First-principles data

With r2SCAN, we obtain for Sc3MoN4 (C2/m) an atomic volume of 10.9 A^3/atom.
With HSE06, we obtain for Er2MoO6 (C2/c) an atomic volume of 12.4 A^3/atom. When it is measured, the volume is 12.58 Å³/atom (diffraction).
With r2SCAN, we obtain for Ti5Ir (Cmmm) an atomic volume of 16.2 A^3/atom.
Calculations on V6MoMn (P4/mmm) with r2SCAN yield an atomic volume of 13.3 A^3/atom.
Calculations on Ag24VSb7S32 (Cm) with r2SCANh yield an atomic volume of 24.0 A^3/atom.
With r2SCAN, we obtain for hafnium oxide (Pbcn) an atomic volume of 12.2 A^3/atom. Measurements on HfO2 (P21/c) find a volume of 11.53 Å³/atom (diffraction).
Calculations on magnesium tantalate (Pbcn) with r2SCAN yield an atomic volume of 11.3 A^3/atom. As measured, MgTa2O6 (P42/mnm) has a volume of 11.38 Å³/atom (diffraction).
With r2SCAN+rVV10, we obtain for La4CoGa (C2/c) an atomic volume of 28.2 A^3/atom.
Calculations on ThNi2 (P6/mmm) with r2SCAN yield an atomic volume of 18.1 A^3/atom. Experiment gives it a volume of 17.34 Å³/atom (diffraction).
Calculations on Lu7FeW8O32 (P1) with r2SCAN+U yield an atomic volume of 11.8 A^3/atom.
With r2SCAN, we obtain for LaIr2Al2 (P4/nmm) an atomic volume of 18.9 A^3/atom.
With r2SCAN, we obtain for NiAs-type scandium monotelluride an atomic volume of 25.7 A^3/atom.
With r2SCAN, we obtain for Sc4RuCu3 (Im-3m) an atomic volume of 16.7 A^3/atom.
Calculations on LaCoO3 (C2/c) with HSE06 yield an atomic volume of 11.3 A^3/atom. Measurements on it find a volume of 11.11 Å³/atom (diffraction).
Calculations on Ba2NiWO6 (Fm-3m) with r2SCAN+U yield an atomic volume of 13.2 A^3/atom. When it is measured, the volume is 13.12 Å³/atom (diffraction).
With r2SCAN, we obtain for Y6CoBi2 (P-62m) (no spin) an atomic volume of 27.9 A^3/atom.